Computed values

- Tl2MoO4 (C2): r²SCAN E_f -1.7 eV per atom
- CaTiF6 (Fm-3m): PBE E_f -3.7 eV per atom
- Pd2CuAuBe (P4/nmm): r²SCAN E_f -0.3 eV per atom
- Y3Co5 (Cmcm): PBE E_f -0.2 eV per atom
- K2CuAs (Cmcm): r2SCAN+rVV10 E_f -0.4 eV per atom
- RbTlSeO3 (P-3): r²SCAN E_f -1.2 eV per atom
- trigonal Cs3Bi2Cl9 (P-3m1): r²SCAN E_f -1.7 eV per atom
- NaAgMoF6 (P-31c): r2SCAN+U E_f -2.5 eV per atom
- SrZrO3 (Imma): HSE06 E_f -3.4 eV per atom; vs experimental value: SrZrO3 (orthorhombic perovskite, Pnma): formation enthalpy -1768 kJ/mol, or -3.664 eV/atom (powder, 298.15 K, emf third-law analysis combined with binary oxide data)
- Ca(OH)Cl·H2O (Cm): r2SCAN+D3 E_f -1.8 eV per atom
- Eu2PO3N (P21/m): r2SCAN+rVV10 E_f -2.6 eV per atom
- YbPd2Al3 (P6/mmm): PBE E_f -0.8 eV per atom
- SrNi5Ge3 (Cmcm): r²SCAN E_f -0.4 eV per atom
- Li2ZnSiO4 (Pmn21): r²SCAN E_f -2.5 eV per atom
- TlTe (R3m): vdW-DF-cx E_f 0.0 eV per atom; vs experimental value: TlTe (I4/mcm): formation enthalpy -45 kJ/mol (at 298 K, by electromotive force measurements)
- Sc5Ta5Os6Pt2 (P4mm): r²SCAN E_f -0.7 eV per atom
- cubic TaN: PBE E_f -0.8 eV per atom; vs experimental value: TaN (phase not stated): formation enthalpy -252.4 kJ/mol, or -1.308 eV/atom (298 K)
- BaCuGe2O6 (Ama2): r²SCAN E_f -1.9 eV per atom
- TiFeCo2Al2 (I4/mmm): r²SCAN E_f -0.5 eV per atom
- LiPtGe (Pnma), no spin: r²SCAN E_f -0.7 eV per atom
- NaFe4S4 (Cmmm): r2SCAN+rVV10 E_f -0.6 eV per atom
- Nd2NiRuO6 (P21/c): r2SCAN+U E_f -2.6 eV per atom
- Ni2Hg15O3 (C2/m): r²SCAN E_f -0.2 eV per atom
- TlBI4 (I-42m): r²SCAN E_f -0.3 eV per atom
- LaBi(BO3)2 (P21): PBE E_f -2.5 eV per atom
- BaPd3SnP2 (R-3m), no spin: r2SCAN+rVV10 E_f -0.6 eV per atom
- Na3BiV2O8 (P-3): r²SCAN E_f -2.2 eV per atom
- CsCrCl3 (Pm-3m): r²SCAN E_f -1.8 eV per atom
- NaNbF6 (Fm-3m): r²SCAN E_f -3.4 eV per atom
- Mg3Pt5O12 (Immm): r²SCAN E_f -1.3 eV per atom
- TlCrO2 (R-3m): PBEsol E_f -1.4 eV per atom
- Cs4V3F10 (C2/m): r2SCAN+U E_f -3.0 eV per atom